Calculated properties

formula; symmetry; method; remark; computed band gap [eV]; experiment
Li3O4N; No. 194; hybrid DFT (HSE06); -; 2.01; -
lanthanum metaborate; No. 146; HSEsol; -; 7.25; -
Al2Ga2Au3CuTe8; No. 10; hybrid DFT (HSE06); -; 1.28; -
HfCuRbTe3; No. 63; hybrid DFT (HSE06); -; 0.32; -
SiHBr; No. 11; hybrid DFT (HSE06); -; 3.01; -
ordered CuGa0.4Al0.6O2; No. 166; hybrid DFT (HSE06); -; 2.94; -
GaPdAs; No. 216; DFT (r2SCAN); -; 0.00; -
Ag2GeS3; No. 36; DD-r2SCANH with spin-orbit coupling; -; 1.80; band gap 2.04 eV (powder, UV-vis diffuse reflectance)
CoBe3S4; No. 121; hybrid DFT (HSE06); -; 3.05; -
Sn2CuCaLiTe4; No. 160; hybrid DFT (HSE06); -; 1.20; -
strontium zinc oxide; No. 62; hybrid DFT (HSE06); -; 3.89; SrZnO2 (Pnma): band gap 3.95 eV (nanostructure, optical absorption edge)
BiTlS4; No. 73; hybrid DFT (HSE06); -; 0.82; -
ordered ZnSe0.25S0.75; No. 121; G0W0 with spin-orbit coupling; -; 3.38; -
PdRb5O2Te; No. 123; r2SCAN+rVV10; -; 0.26; -
W3Ta; No. 71; DFT (r2SCAN); -; 0.00; -
PdTlF5; No. 19; hybrid DFT (HSE06); -; 1.96; -
Ca3LaHfTa3O14; R-3m; hybrid DFT (HSE06); -; 4.33; -
Sb2PTe3I3; No. 157; hybrid DFT (HSE06); -; 1.15; -
AgSn2SbTe2Se2; Cmmm; hybrid DFT (HSE06); -; 0.00; -
HgNa2GeS4; No. 31; hybrid DFT (HSE06); -; 2.48; -
Ge2Se3; R-3m; vdW-DF3-opt2; -; 0.00; Ge2Se3 (amorphous): optical gap 1.8 eV
Bi2Pt2MgLu; No. 115; r2SCAN+rVV10; -; 0.00; -
CdSmCsTe3; No. 63; hybrid DFT (HSE06); 4f levels left out; 2.16; -
antimony telluroiodide; No. 148; HSE06+D3; -; 1.22; SbTeI (phase not stated): optical gap 1.25 eV (along c, light polarised E parallel to c)
calcium orthogermanate; No. 62; hybrid DFT (HSE06); -; 5.46; -
Ga2SbSe2; R-3m; hybrid DFT (HSE06); without spin-orbit coupling; 0.31; -
gallium arsenate; No. 109; hybrid DFT (HSE06); -; 2.38; -
ordered Ba0.5Sr0.5O; No. 166; DFT (r2SCAN); -; 3.03; -
Cu3Sn2Si3P6; I-43m; DFT (PBEsol); -; 0.21; -
BiPbBa2O6; No. 12; DFT (r2SCAN); -; 0.00; -
ordered K0.5Na0.5Cl; No. 166; hybrid DFT (HSE06); -; 6.54; -
Cd15Nd4S21; No. 157; DFT (r2SCAN); 4f levels left out; 1.94; -